compound & symmetry & system & functional & remark & result & measured \\
\hline
layered LiCoO2 & R-3m & +2.4% uniaxial strain along [1-100] & r2SCAN+rVV10 & - & energy difference ΔE with respect to the unstrained lattice 5.038 meV atom⁻¹; tension-positive uniaxial stress 8.504 GPa & - \\
HfSn3S6Se2 & R-3m & - & PET-MAD-S 1.6 (machine-learned potential) & - & G_VRH 26.09 GPa; isotropic Young's modulus in the Voigt–Reuss–Hill (VRH) scheme 65.20 GPa; elastic stiffness constant C11 80.33 GPa; elastic stiffness constant C12 26.06 GPa; elastic stiffness constant C13 22.12 GPa; elastic stiffness constant C33 89.09 GPa & - \\
F6GeLi2 & P-31m & - & DFT-r2SCAN & - & mean atomic volume 10 Å3/atom & F6GeLi2 (P321): volume = 10.48 Å³/atom (diffraction) \\
AgTi & Pmma & - & HSE03 & - & mean atomic volume 17 Å3/atom & AgTi (P4/mmm): volume = 17.17 Å³/atom (diffraction) \\
HgMg3Se8Zn4 & P3m1 & - & DFT-PBEsol & - & electron band mass 0.09 mₑ & - \\
Mo3S3Se2Te & Cm & +1.5% (001) biaxial strain & r2SCAN+D3(BJ) & - & lowest optical-branch frequency at the BZ center (negative for an imaginary mode) 93.51 1/cm & - \\
Li3PTe4 & I-42m & - & DFT-HSE06 & - & calculated direct band gap 1.857 eV & - \\
PbSe2Te2Zn3 & Cm & - & DFT-r2SCAN & - & electron band mass 0.19 mₑ & - \\
AsO4P & Cmcm & - & DFT-PBEsol & - & E_f -1.8 eV per atom & - \\
N4TaV2Zr & Pmm2 & - & optPBE-vdW & - & mean atomic volume 10 Å3/atom & - \\
Al2CuRhTi2 & P-6m2 & - & TM & - & E_f -0.5 eV per atom & - \\
Al2O6SnZn & R3 & - & MACE-MPA-0 (machine-learned potential) & without LO-TO splitting & highest Γ-point phonon frequency 663 1/cm & - \\